When an isolated sheet of SiAsS (No. 2) (4 monolayers) is calculated with HSE03 (remark: doubtful: the cell may not be fully relaxed), the calculated band gap is 1.82 eV. We ran r²SCAN+D3(BJ) on an isolated sheet of VPt2S4Te2 (No. 12) (1-layer-thick film) and found that its calculated band gap is 0.00 eV. In the lab, Bi4O7 (P-1) shows a band gap of 1.89 eV (optical gap quoted from earlier work). When Bi4O7 (P-1) is calculated with HSE, the calculated band gap is 2.12 eV. We ran HSE on BaMgPb (P4/nmm) and found that its calculated band gap is 0.00 eV. We ran GGA-PBEsol on Cu3Ru3Nb2 (P-3m1) and found that its calculated band gap is 0.00 eV. When Pr2S2Te (No. 139) is calculated with HSE, the calculated band gap is 1.53 eV. When a (110)-oriented surface of PdAuIn2 (No. 123) (d_slab = 4.7 Å) is calculated with HSE, the calculated band gap is 0.00 eV. We ran vdW-DF-cx on CsLaPbF6 (P321) and found that its calculated band gap is 4.83 eV. When Pb4TeSO10 (No. 8) is calculated with GW (G0W0 from PBE), the calculated band gap is 3.64 eV. When Sc3Pt2In (P4/mmm) is calculated with HISS, the calculated band gap is 0.00 eV. When a (10-11)-oriented surface of Rh2AgSn4 (No. 166) (d_slab = 10.9 Å) is calculated with r²SCAN+D3(BJ), the calculated band gap is 0.00 eV. When CdMgZnS3 (No. 6) is calculated with r²SCAN, the calculated band gap is 2.42 eV. When a (100)-oriented surface of SrPtCuAs2 (No. 129) (d_slab = 4.3 Å) is calculated with GGA-PBEsol, the calculated band gap is 0.00 eV. We ran HSE on a (010)-oriented surface of BaPtAuBiSb (No. 11) (d_slab = 7.2 Å) and found that its calculated band gap is 0.00 eV. We ran HSEsol on a (11-20)-oriented surface of KHBr2 (No. 194) (d_slab = 12.8 Å) and found that its calculated band gap is 5.52 eV. We ran PBEsol+DMFT on Pt4CoZn3 (No. 69) and found that its calculated band gap is 0.00 eV. We ran PBEsol+SOC on a (11-20)-oriented surface of β-USi2 (No. 191) (d_slab = 6.0 Å) and found that its calculated band gap is 0.00 eV. We ran rev-vdW-DF2 on a (100)-oriented surface of Ca2Pd2Ge (No. 15) (d_slab = 9.4 Å) and found that its calculated band gap is 0.00 eV. When the (100) surface of TiW2 (I4/mmm) (11.0 Å film) is calculated with HSE, the calculated band gap is 0.00 eV. When B2 PdAl (No. 221) is calculated with optB88-vdW, the calculated band gap is 0.00 eV. When a (100)-oriented surface of CaPdAuGa2 (No. 129) (d_slab = 4.2 Å) is calculated with HSE, the calculated band gap is 0.00 eV. We ran HSE on Sn2SeSC2N2F2 (No. 31) and found that its calculated band gap is 3.33 eV. When stannite Cu2HgSiTe4 is calculated with HSE, the calculated band gap is 0.82 eV. We ran HSE on a (010)-oriented surface of CuAlSSe (No. 9) (d_slab = 11.5 Å) and found that its calculated band gap is 2.83 eV. We ran GGA-PBEsol on Al2BP2As (No. 156) and found that its calculated band gap is 0.90 eV. We ran HISS on a (100)-oriented surface of BaZnTiSe4 (No. 125) (d_slab = 12.2 Å) and found that its calculated band gap is 2.99 eV. When the (010) surface of HgGa2Se2 (C2/m) (7.5 Å film) is calculated with HSE, the calculated band gap is 1.01 eV. We ran HSE03 on Sr4Ag (No. 87) and found that its calculated band gap is 0.00 eV. When Pt2ZnSi2 (No. 12) is calculated with HSE, the calculated band gap is 0.00 eV. We ran HSE on a slab model of the (001) surface of La2SnO (with a thickness of about 9 Å, orientation given in the ordered crystal's own axes) and found that its calculated band gap is 0.00 eV. When SnPbGe10S2Se10 (No. 8) is calculated with r²SCAN, the calculated band gap is 0.31 eV. In experiments on bulk LiInI4O12 (P-1), the band gap is 4.27 eV (optical diffuse reflectance). We ran GAM on an isolated sheet of LiInI4O12 (No. 2) (2 monolayers) and found that its calculated band gap is 3.48 eV.